With optB88-vdW, we obtain for ordered HgTe0.5S0.5 [Ima2] a DOS within ~0.2 eV of EF of 0.396 states/eV per atom.
Calculations on YNbO4 [P-4m2] with HSE06@PBE yield a calculated bandgap of 3.78 eV. Measurements on YNbO4 (monoclinic fergusonite, C2/c) find a band gap of 4.55 eV (powder, UV-vis diffuse reflectance).
With PBEsol, we obtain for AlBN2 [P3m1] (at 4 GPa) a volume change of -1.537 %.
With PBE, we obtain for cementite (Fe3C) [Pnma] a net magnetization of 1.41 μ_B/atom. Measurements on it find a saturation moment per atom of 1.2 μB (cementite, 291 K, average per Fe atom at 18 C).
With PBE, we obtain for BaSrRu2O6 [Imm2] a DOS within ~0.2 eV of EF of 0.445 states/eV per atom, a spin polarization P close to the Fermi level of -14.59 % and a largest on-site spin moment of 1.196 μ_B.
With HSE06@PBE, we obtain for ordered GeS0.125Se0.875 [Pm] ([010] axis strained uniaxially by -1.2%) a calculated Eg^dir of 1.311 eV.
With PBE, we obtain for Be3InPAs2 [P-6m2] a formation energy from the elements of -0.03 eV/atom.
With LDA, we obtain for VPt2Se4Te2 [P-3m1] (at 6 GPa) a net magnetization of 0.17 μ_B/atom.
Calculations on hexagonal GeSb4Te7 [P-3m1] with HSE06@PBE (remark: doubtful: the step to a band edge, which was taken from another method's bands, may not hold here) yield a calculated Eg^dir of 0.257 eV.
Calculations on BaSrHf2O6 [Pmm2] (ε_biax = +1% in the (100) plane) with r2SCAN (remark: doubtful) yield a calculated bandgap of 4.18 eV.
With PBE, we obtain for Co4SiSb2 [I4/mcm] a formation energy from the elements of -0.15 eV/atom.
With MACE-MPA-0 (machine-learned potential), we obtain for Ce3Ga [Pm-3m] (at 1.5 GPa) (remark: without LO-TO splitting) a highest-frequency Γ mode without LO–TO splitting of 115 cm⁻¹.
With MACE-MPA-0 (machine-learned potential), we obtain for ordered InP0.5Sb0.5 [P3m1] (ε_biax = +0.5% in the (11-20) plane) a strain energy per atom of 0.399 meV/atom and a half-trace of the in-plane stress tensor (compression negative) of 0.410 GPa.
Calculations on Ba5Ge3H [I4/mcm] with PET-OMAD-S (machine-learned potential) yield a lowest optical-branch frequency at the BZ center (negative for an imaginary mode) of -29.45 cm⁻¹.
With PBEsol, we obtain for ordered Sn1.5Ge1.5N4 [Pm] (ε_biax = -2% in the (001) plane) a me* of 0.17 m_e.
With HSE06+D3(BJ), we obtain for SrTaNO2 [Ama2] a calculated bandgap of 2.19 eV. As measured, SrTaNO2 (alloy, I4/mcm) has a band gap of 2.16 eV (diffuse reflectance).
With PET-OMat-S (machine-learned potential), we obtain for AgCo3 [Pmmm] a B0 of 143 GPa.
With PBEsol, we obtain for InBP2 [R3m] (at 4.5 GPa) a volume of 16.9 A^3/atom.
With LDA, we obtain for wurtzite GaP [P63mc] a volume of 19.7 A^3/atom. When GaP (F-43m) is measured, the volume is 20.24 Å³/atom (diffraction).
With GFN1-xTB (tight binding), we obtain for ordered W0.5Mo0.5Se2 [P-6m2] (ε_biax = -1% in the (0001) plane) (remark: doubtful: it relaxed to a cell whose proportions differ from the given one's by over 8%) a reciprocal of the direction-averaged inverse hole effective mass of 0.736 m_e, a strain energy per atom of 2.139 meV/atom and a half-trace of the in-plane stress tensor (compression negative) of -1.814 GPa.
Calculations on Hf2Mo2S3Te5 [Pm] with PET-OMat-S (machine-learned potential) (remark: doubtful: it includes the strain energy of another functional's geometry) yield a formation energy from the elements of -0.62 eV/atom.
With PET-OMAD-S (machine-learned potential), we obtain for PbGe2C [P-6m2] (remark: without LO-TO splitting) a highest-frequency Γ mode without LO–TO splitting of 616 cm⁻¹.
With LDA, we obtain for SnGe2C3 [Cc] (P1 order) a reciprocal of the direction-averaged inverse hole effective mass of 0.319 m_e.
With revPBE, we obtain for Mn6InGaC2 [P4/mmm] a net magnetization of 0.98 μ_B/atom.